Calculated properties

According to optB88-vdW, hcp Ru (P6_3/mmc, #194) (-1% biaxial strain in the (0001) plane) has a cell volume per atom of 13.8 Å^3/atom. Experiment gives unstrained Ru (P63/mmc) a volume of 13.57 Å³/atom (diffraction).

At the PBE level, NaLaRu2O6 (I-42m) (-1.6% biaxial strain in the (001) plane) shows a largest single-site spin moment (m_max) of 1.042 Bohr magnetons, an energy relative to the unstrained structure of 5.812 meV per atom and a half-trace of the in-plane stress tensor (compression negative) of -4.795 GPa.

At the MACE-MPA-0 (machine-learned potential) level, Sc5InN6 (Cmmm, #65) (-2% biaxial strain in the (001) plane) shows a cell volume per atom of 11.4 Å^3/atom.

At the PBE level, Ta2TiN3 (P-6) shows a cell volume per atom of 11.2 Å^3/atom.

At the PBE level, Ti4CoAl7 (Imm2) (-1.5% biaxial strain in the (001) plane) shows a calculated VBM–CBM gap of 0.00 eV.

According to PET-OMat-S (machine-learned potential), CrMn2Si (Fm-3m) has a cell volume per atom of 11.1 Å^3/atom.

According to PET-OMAD-S (machine-learned potential), YAlN2 (R3m, #160) has an E_f of -1.27 eV/atom.

At the SevenNet-l3i5 (machine-learned potential) level, hexagonal perovskite CsMgCl3 (-3.6% biaxial strain in the (0001) plane) shows a cell volume per atom of 28.1 Å^3/atom.

According to PBE0@PBE, CdS (P6_3mc, #186) has a calculated E_g^dir of 2.780 eV. When CdS (sphalerite, F-43m) is measured, the band gap is 2.42 eV (298 K).

According to GFN1-xTB (tight binding), Si3C (R3m) (-3% uniaxial strain along [0001]) (remark: doubtful: it relaxed to a cell whose proportions differ from the given one's by over 8%) has an average DOS within approximately ±0.2 eV of the Fermi level of 0.069 states/eV per atom, an energy relative to the unstrained structure of 10.36 meV per atom and a tension-positive uniaxial stress of -7.001 GPa.

At the PBEsol level, PbHgSeTe (R3m, #160) shows a wavenumber of the lowest-lying optical phonon at the Brillouin zone centre (negative if imaginary) of 13.33 cm-1.

According to PET-MAD-S 1.6 (machine-learned potential), rutile TiO2 (P4_2/mnm, #136) (-3% biaxial strain in the (100) plane) (remark: without LO-TO splitting) has a highest-frequency Γ mode without LO–TO splitting of 806 cm-1. As measured, unstrained TiO2 (rutile, P42/mnm) has a highest zone-centre phonon of 826 cm⁻¹ (Raman-active B2g mode).

At the PBEsol level, Ta3Nb4VN8 (Cm, #8) (+1.2% biaxial strain in the (001) plane) shows an average DOS within approximately ±0.4 eV of the Fermi level of 0.134 states/eV per atom, an energy relative to the unstrained structure of 6.901 meV per atom and a half-trace of the in-plane stress tensor (compression negative) of 8.665 GPa.

At the PBE level, Co3Ag2B2 (Pbam, #55) shows a magnetization M of 0.00 μB per atom.

At the LDA level, delta′-NbN (-1% uniaxial strain along [0001]) shows a calculated VBM–CBM gap of 0.00 eV. Experimentally, unstrained NbN (phase not stated) has a band gap of 0 eV (a metal, no gap).

At the PET-MAD-S 1.6 (machine-learned potential) level, TiTa (Pm-3m) shows a total-energy difference E − E_P-6m2 of -31.17 meV per atom.

According to PBEsol, BaSrCl4 (P4/mmm, #123) has a crystal density of 3.409 g/cc, a nearest-neighbor distance averaged over all atoms of 3.042 Å, a lattice constant a of 5.006 Å, a cell parameter along the c axis of 7.129 Å and an avg. NN distance at the Cl site (10 neighbors) of 3.358 Å.

According to r2SCAN+D3(BJ), GaB2N2P (P3m1, #156) has a lattice constant a of 2.571 Å, a cell parameter along the c axis of 9.814 Å, a crystal density of 4.445 g/cc and a nearest-neighbor distance averaged over all atoms of 1.722 Å.

At the PBEsol level, wurtzite GaP (P63mc) (+1% uniaxial strain along [1-100]) (remark: doubtful) shows a low-frequency dielectric constant of 12.4. Experiment gives unstrained GaP (cubic, F-43m) a static permittivity of 11.1.

At the PET-MAD-S 1.6 (machine-learned potential) level, MgCdSe2 (R3m, #160) (+0.5% biaxial strain in the (10-10) plane) shows a cell volume per atom of 27.7 Å^3/atom.

According to PBEsol, half-Heusler HfPtGe (F-43m, #216) has an electron band mass of 0.99 m_e.

According to PBEsol, InScNiO4 (I4mm, #107) has a cell volume per atom of 10.8 Å^3/atom.

According to PBE, Ta2WCN2 (Amm2, #38) has an E_f of -0.73 eV/atom.

At the PBE+D3(BJ) level, 3R-InSe (remark: without LO-TO splitting) shows a highest-frequency Γ mode without LO–TO splitting of 222 cm-1. When it is measured, the highest zone-centre phonon is 227 cm⁻¹ (gamma (layered), Raman).